First-principles data

compound; symmetry; case; experiment; theory; remark; calculated E_gap [eV]
TaBiMgBaO6; F-43m, no. 216; -; -; HSE06; -; 2.6
PbSrPBr; R3m; -; -; vdW-DF-cx; -; 1.4
WSSe; P3m1, no. 156; -; WSSe (R3m): optical gap 1.77 eV (film, 1 layer, 295 K, micro-photoluminescence peak); r2SCAN+D3(BJ); -; 0.7
CuBaSeO6; P312, no. 149; lattice fixed to that of BaCuTeO6; -; WC; -; 0.0
C10H10I2N2Pd; C2/m; -; -; revM06; -; 4.6
SnCN2; P63/mmc, no. 194; -; -; vdW-DF3-opt1; -; 0.0
GaPt2Mg; Fm-3m, no. 225; -; -; PBEsol; -; 0.0
Bi2S3; R-3m; -; Bi2S3 (orthorhombic, Pnma): band gap 1.3 eV; r2SCAN; -; 0.0
TlMgSbBr6; P-31c; -; -; MS2; -; 2.8
BaSrSbCl; R3m; -; -; HSE06; -; 1.7
ordered Hf0.75Zr0.25O2; I-42m, no. 121; under biaxial strain of -1% in the (001) plane; -; HSE06@PBE; -; 6.5
HfZrPtS6; Cm; -; -; HISS; -; 2.3
CrPd2Te4; C2/m, no. 12; all spins aligned parallel; -; HSE06; -; 0.0
Al4CuTi2; R-3m, no. 166; lattice fixed to that of Pt2CuAl4; -; LDA; -; 0.0
FeSeO; P21/c, no. 14; -; -; r2SCAN; -; 1.1
C8H32B6CrO2; P21/c, no. 14; pressure: 4.5 GPa; -; DD-PBE0; "not the ground state; doubtful: the run may have ended in a false, metastable or unconverged electronic or spin state"; 4.8